| Crystal | Space group | System | measured | Functional | Remark | Average volume per atom [Å3/atom] |
|---|---|---|---|---|---|---|
| monoclinic HgCu2GeSe3Te | No. 8 | - | - | HSE06 | - | 24.8 |
| tetragonal GaZn2CuTe4 | No. 121 | -1.6% biaxial strain in the (100) plane | - | HSE06 | - | 27.9 |
| trigonal TaHfSi2C4 | No. 156 | - | - | r²SCAN | - | 12.7 |
| tetragonal ZnPt2Fe | No. 123 | - | - | optB88-vdW | - | 14.3 |
| orthorhombic MoTaAs2 | No. 44 | +2% biaxial strain in the (100) plane | - | SCAN+rVV10 | - | 16.8 |
| orthorhombic Ga2Ru | No. 70 | at 3 GPa | - | r²SCAN | - | 13.8 |
| tetragonal MgZr2ScN | No. 123 | - | - | rev-vdW-DF2 | - | 18.1 |
| ScBi3Se2Te4 | Pm | - | - | HSE06+D3(BJ) | - | 29.6 |
| tetragonal HfCs2Br5I | No. 107 | - | - | r²SCAN | - | 38.5 |
| In2Al2As3Sb | R3m | - | - | SG4 | - | 26.8 |
| Ba4SbAs | Cmcm | - | - | r2SCAN+SOC | - | 41.1 |
| tetragonal Al6AgIrTi | No. 99 | - | - | PET-OMat-S (machine-learned potential) | - | 18.7 |
| monoclinic CdMgSi2Sb2As2 | No. 5 | - | - | PBEsol | - | 26.4 |
| cubic InNaCs2Cl6 | No. 225 | - | - | PBEsol | - | 28.8 |
| orthorhombic SnCdAg2S2Se2 | No. 42 | - | - | HSE06 | - | 26.5 |
| CsLiSnBr4Cl2 | C2 | -2% biaxial strain in the (001) plane | - | PBEsol | - | 34.1 |
| PtTe2 | P-3m1 | +0.5% uniaxial strain along [11-20] | unstrained PtTe2 (P-3m1): volume 24.43 Å³/atom (diffraction) | PET-OMat-S (machine-learned potential) | - | 26.1 |
| anti-NiAs-type NbN | - | - | volume 10.55 Å³/atom (diffraction) | HSE12 | - | 10.4 |
| orthorhombic MoTiCSi | No. 25 | - | - | PET-MAD-S 1.6 (machine-learned potential) | - | 13.2 |
| tetragonal Al2Ag4YGd5 | No. 139 | - | - | SevenNet-0 (machine-learned potential) | - | 24.8 |
| rhombohedral ZnGaInO4 | No. 160 | -1% biaxial strain in the (0001) plane | - | optPBE-vdW | - | 12.1 |
| orthorhombic Al2ScN3 | No. 44 | - | - | r²SCAN | - | 11.7 |
| Ge2STe | Cm | - | - | LDA | - | 22.5 |
| tetragonal AlGa2NP2 | No. 119 | -1.2% biaxial strain in the (001) plane | - | PET-OMAD-S (machine-learned potential) | - | 16.7 |
| trigonal In3Cu3SeS5 | No. 157 | - | - | PET-OMat-S (machine-learned potential) | - | 22.4 |
| beta-TeO3 | - | at 8 GPa | TeO3 (R-3c) at ambient pressure: volume 11.27 Å³/atom (diffraction) | PET-OMat-S+D3(BJ) (machine-learned potential) | - | 11.0 |
| monoclinic RuLa2LiO6 | No. 12 | - | RuLa2LiO6 (P21/c): volume 12.20 Å³/atom (diffraction) | SevenNet-l3i5 (machine-learned potential) | not the ground state | 12.6 |
| tetragonal In | No. 139 | -2% uniaxial strain along [001] | unstrained In (I4/mmm): volume 26.02 Å³/atom (diffraction) | PBEsol+D3(BJ) | - | 24.2 |
| rhombohedral HfRb2I6 | No. 148 | - | - | vdW-DF | - | 46.7 |
| tetragonal Zn2BeS2Se | No. 119 | - | - | PBEsol | - | 18.4 |
| tetragonal Rh2Ru4TiTa | No. 123 | - | - | LDA | - | 13.8 |
| Li2AgF3 | Immm | - | - | r2SCAN+SOC | - | 10.8 |